DFT results

Within LDA, tetragonal La2Au3Al4Ge in P-4m2, No. 115 is found to have a N(E) within ~0.2 eV of E_F of 0.396 states/eV per atom.
Experimentally, unstrained Nb3Si (Pm-3m) has a volume of 18.79 Å³/atom (diffraction). Within r2SCAN, A15 Nb3Si (biaxial ε_∥ = -0.75%, (001) plane) is found to have an atomic volume of 16.4 Å³/atom.
Within PBEsol, tetragonal TiRh4Zn2Ge in P4/mmm, No. 123 (biaxial ε_∥ = +1%, (001) plane) is found to have a N(E) within ~0.2 eV of E_F of 0.325 states/eV per atom, an energy difference ΔE with respect to the unstrained lattice of 2.024 meV atom⁻¹ and an average in-plane stress (σ_xx + σ_yy)/2 (tensile > 0) of 2.052 GPa.
cubic Sc3CdIr4Rh4Al4 in P-43m, No. 215 was studied in SOGGA, where its formation energy per atom equals -0.86 eV atom⁻¹.
As measured, unstrained Cu2ZnSnSe4 (tetragonal (kesterite or stannite), I-4) has a band gap of 0.95 eV (300 K, spectroscopic ellipsometry). kesterite Cu2ZnSnSe4 in I-4, No. 82 ([100]–[001] shear strain: +1.5%) was studied in HSEsol, where its calculated bandgap equals 0.68 eV.
Within r2SCAN+rVV10, hexagonal TaMo3Se8 in P-6m2, No. 187 (biaxial ε_∥ = +1.6%, (0001) plane) is found to have a N(E) within ~0.4 eV of E_F of 0.196 states/eV per atom.
Within PBEsol, orthorhombic Co3NiIn12 in Amm2, No. 38 is found to have a calculated bandgap of 0.00 eV.
Within GFN1-xTB (tight binding), trigonal Ga4NP3 in P3m1, No. 156 ([1-100] axis strained uniaxially by -1%) is found to have an energy difference ΔE with respect to the unstrained lattice of 0.633 meV atom⁻¹ and a uniaxial stress (+ tensile, − compressive) of -1.022 GPa.
Within HSE06@PBE, rhombohedral Hf3Si3N8 in R3, No. 146 is found to have a calculated minimum direct band gap of 4.085 eV.
Within r2SCAN+rVV10, trigonal ZrSnS2Te2 in P-3m1, No. 164 is found to have a formation energy per atom of -0.93 eV atom⁻¹.
Within BEEF-vdW, cubic YGaO3 in Pm-3m, No. 221 is found to have a bulk modulus B_0 of 182 GPa.
monoclinic Sc3CoRh2Pt6 in C2/m, No. 12 (under biaxial strain of -3.6% in the (001) plane, other dimensions fixed) was studied in r2SCAN (remark: doubtful), where its energy difference ΔE with respect to the unstrained lattice equals 68.73 meV atom⁻¹.
orthorhombic AlWN3 in Pmc2_1, No. 26 was studied in PBEsol, where its directionally averaged hole effective mass (harmonic mean) equals 0.856 mₑ and its median energy of optical excitations equals 4.870 eV.
Within HSE06, USi2 in Cmmm is found to have a calculated bandgap of 0.00 eV.
cubic TaO2 in Fm-3m, No. 225 was studied in MS2 (remark: doubtful: it includes the strain energy of another functional's geometry), where its energy relative to the rutile phase equals 258.1 meV atom⁻¹.
tetragonal Pt4Cu3 in I4/mmm, No. 139 was studied in PBEsol, where its mass per unit volume equals 17.08 g/cc, its mean nearest-neighbour (NN) spacing equals 2.578 Å, its a-axis lattice constant equals 2.734 Å, its unit-cell parameter c equals 25.25 Å and its average distance from the Pt site to its first coordination shell equals 2.737 Å.
LaCo in P63/mmc was studied in r2SCAN, where its N(E) within ~0.2 eV of E_F equals 0.594 states/eV per atom, its ⟨v_F⟩ equals 4.387 10⁵ m/s, its spin polarization around the Fermi energy equals 17.15 % and its maximum atom-resolved spin moment equals 1.201 μ_B.
Within PBEsol, monoclinic InFe5S8 in C2/m, No. 12 is found to have a calculated bandgap of 0.00 eV.
Within r2SCAN, tetragonal Co3GeTe4 in I-42m, No. 121 (NSP calculation) is found to have an atomic volume of 24.0 Å³/atom.
Within PET-MAD-S 1.6 (machine-learned potential), monoclinic TaNbP2 in Pc, No. 7 is found to have a formation energy per atom of -1.06 eV atom⁻¹.
Within r2SCAN, cubic CrNi2In in Pm-3m, No. 221 is found to have a N(E) within ~0.4 eV of E_F of 0.746 states/eV per atom, a spin polarization around the Fermi energy of 9.08 % and a maximum atom-resolved spin moment of 2.885 μ_B.
rhombohedral AlB4NP4 in R3m, No. 160 (under 20 GPa pressure) was studied in HISS, where its atomic volume equals 10.4 Å³/atom.
Within PBEsol, Cu2HgAl2S5 in Cc is found to have an atomic volume of 19.4 Å³/atom.
monoclinic SrMnNiSi2 in C2, No. 5 (keeping the SrMnNiGe2 lattice) was studied in PBEsol, where its N(E) within ~0.4 eV of E_F equals 0.665 states/eV per atom, its spin polarization around the Fermi energy equals -14.17 % and its maximum atom-resolved spin moment equals 1.772 μ_B.
Within LDA, trigonal W4Se5Te3 in P3m1, No. 156 (biaxial ε_∥ = -1%, (0001) plane) is found to have an atomic volume of 20.8 Å³/atom.
monoclinic ZrPtS4 in P2/m, No. 10 (+1% strain along [001], no Poisson relaxation) was studied in rSCAN, where its electron band mass equals 0.45 mₑ.
Within DD-RSH-CAM, monoclinic Y2ZnSnO6 in C2/m, No. 12 (under 5 GPa pressure) is found to have a calculated minimum direct band gap of 5.900 eV and a median energy of optical excitations of 11.89 eV.
Within SG4, Ca2Ni2GaSn3 in Cm (at 0.5 GPa) is found to have a N(E) within ~0.2 eV of E_F of 0.370 states/eV per atom.
Within r2SCAN, monoclinic Mg2HgO3 in P2/m, No. 10 is found to have an atomic volume of 11.3 Å³/atom.
Within r2SCAN, orthorhombic NiGaSe2 in Fdd2, No. 43 is found to have a N(E) within ~0.4 eV of E_F of 0.712 states/eV per atom.
When SnSe (Pnma) is measured, the formation enthalpy is -94.1 kJ/mol (298 K). Within r2SCAN, cubic SnSe in Pm-3m, No. 221 is found to have a formation energy per atom of -0.11 eV atom⁻¹.
orthorhombic CoAlGe in Pnma, No. 62 was studied in r2SCAN, where its N(E) within ~0.4 eV of E_F equals 0.494 states/eV per atom.